Computed values

According to DFT-PBEsol, the (100) surface plane of orthorhombic PdNi<sub>3</sub> (space group Pmmn) (8.3 Å thick film) has a magnetic moment per atom of 0.6 Bohr magnetons per atom.

In the lab, SrSnO3 (Pnma) shows a volume of 13.07 Å³/atom (diffraction). According to rigid-ion Morse (force field), orthorhombic SrSnO<sub>3</sub> (space group Imma) has an atomic volume of 13 Å³/atom.

At the r2SCAN+rVV10 level, the (11-20) surface plane of rhombohedral SnGe<sub>3</sub> (space group R3m) (4.2 Å layer with hydrogen surface passivation) shows a computed energy band gap of 1.8 eV.

According to rev-vdW-DF2, trigonal Ti<sub>2</sub>Se<sub>2</sub>STe (space group P3m1) has a mean density of states in a window of roughly ±0.4 eV centred on E<sub>F</sub> of 0.632 states/eV per atom.

At the rev-vdW-DF2 level, substitutional tantalum on the niobium site (Ta<sub>Nb</sub>) (site 4 of 4) in trigonal Nb<sub>2</sub>S<sub>3</sub>Se (space group P3m1) (doped with 25% tantalum) (remark: doubtful) shows a mean density of states in a window of roughly ±0.4 eV centred on E<sub>F</sub> of 0.674 states/eV per atom.

According to PET-OMat-S (machine-learned potential), cubic HfZr<sub>3</sub>N<sub>4</sub> (space group Pm-3m) has an atomic volume of 12 Å³/atom.

At the DFT-r2SCAN level, substitutional carbon on the nitrogen site (C<sub>N</sub>) (next to 2 Al and 2 Ga) in monoclinic GaAl<sub>2</sub>N<sub>3</sub> (space group P2) (substitution level 1/12) shows a lattice parameter along the a axis of 4.402 angstrom, a lattice parameter b of 4.402 angstrom, a length of lattice vector c of 7.089 angstrom, a mean dopant-site bond length (CN = 4) of 1.966 angstrom and a ΔV<sub>atom</sub>/V<sub>atom</sub> of 1.274 %.

According to WC, the (11-20) surface of MoP (space group P-6m2) (11.2 Å film) has a mean density of states in a window of roughly ±0.2 eV centred on E<sub>F</sub> of 0.715 states/eV per atom.

At the DFT-PBE level, 2H-AuAlO<sub>2</sub> (space group P6<sub>3</sub>/mmc) shows a computed direct gap E<sub>g</sub>,dir of 1.929 eV.

According to DFT-r2SCAN, a neutral missing gallium atom (v<sub>Ga</sub>) in rhombohedral Mg<sub>2</sub>Ni<sub>3</sub>Ga (space group R-3m) (simulation box of 24 atoms) has a mean density of states in a window of roughly ±0.4 eV centred on E<sub>F</sub> of 0.640 states/eV per atom.

According to PW91, triclinic Y<sub>2</sub>Sc<sub>4</sub>AlInN<sub>8</sub> (space group P-1) has a CBM effective mass of 0.35 m₀.

At the DFT-PBE level, the (010) surface plane of monoclinic Si<sub>2</sub>GeN<sub>4</sub> (space group P2<sub>1</sub>/m) (4.5 Å thick film) shows an electron affinity of 5.3 eV.

At the DFT-r2SCAN level, Mn substituting for Sc (site 1 of 2) in Sc2PbSnO6 (space group R3) (1 in 6) (remark: doubtful: it includes the strain energy of another functional's geometry) shows an energy of substitution of 5.2 eV.

At the PBE+D3(BJ) level, an isolated sheet of monoclinic SnSSe (space group P2/m) (3L) shows a m<sub>h</sub>* (harmonic average over directions) of 0.496 m₀.

When BaO (Fm-3m) is measured, the smallest direct gap is 3.98 eV (NaCl type, single crystal, 2 K, direct gap at X point). According to PBEsol+SOC, NaCl-type BaO has a computed direct gap E<sub>g</sub>,dir of 1.964 eV.

At the rev-vdW-DF2 level, a neutral Ta vacancy in TaWTe4 (space group P-6m2) (24-atom cell) shows an avg. 1NN radial relaxation around the defect (+ outward, − inward) of 0.019 angstrom and a largest displacement of a host atom of 0.119 angstrom.

At the HSEsol level, the (110) surface plane of CsCl-type CsH (space group Pm-3m) (5.4 Å thick film) shows a valence band maximum below the vacuum level of 3.4 eV.

According to DFT-PBE, substitutional carbon on the nitrogen site (C<sub>N</sub>) (site 6 of 6) in monoclinic InGa<sub>5</sub>N<sub>6</sub> (space group Pm) (doped with 16.7% carbon) has a lattice parameter along the a axis of 5.763 angstrom, a lattice parameter b of 3.247 angstrom, a length of lattice vector c of 8.117 angstrom, a mean dopant-site bond length (CN = 4) of 2.035 angstrom and a ΔV<sub>atom</sub>/V<sub>atom</sub> of 1.695 %.

At the DFT-PBEsol level, neutral carbon in an interstitial position (C<sub>i</sub>) in tetragonal RuCuAg (space group I4mm) (simulation box of 27 atoms) shows a largest displacement of a host atom of 0.195 angstrom.

At the PBE0@PBE level, the (110) surface plane of tetragonal HfZrO<sub>4</sub> (space group I4<sub>1</sub>/a) (7.1 Å thick film) shows a valence band maximum below the vacuum level of 7.4 eV.

At the DFT-PBE level, the (001) surface plane of monoclinic NiCu<sub>4</sub> (space group C2/m) (10.9 Å thick film) shows an avg. NN distance r<sub>NN</sub> of 2.490 angstrom, a slab thickness between the outermost nuclei of 9.558 angstrom and a separation of the closest pair of atoms of 2.456 angstrom.

According to DFT-PBE, a neutral missing germanium atom (v<sub>Ge</sub>) (4-fold site) in rhombohedral Ge<sub>3</sub>Si<sub>3</sub>N<sub>8</sub> (space group R-3m) (simulation box of 28 atoms) (remark: doubtful) has a net magnetic moment of the simulation cell (spin only) of 0.000 Bohr magnetons.

At the MS2 level, rhombohedral TiSiC<sub>2</sub> (space group R3m) (remark: doubtful: it includes the strain energy of another functional's geometry) shows a formation energy per atom of -0.1 eV atom⁻¹.

According to HSE06@PBE, rhombohedral Ta<sub>2</sub>Mo<sub>2</sub>O<sub>11</sub> (space group R-3m) has a computed direct gap E<sub>g</sub>,dir of 4.365 eV.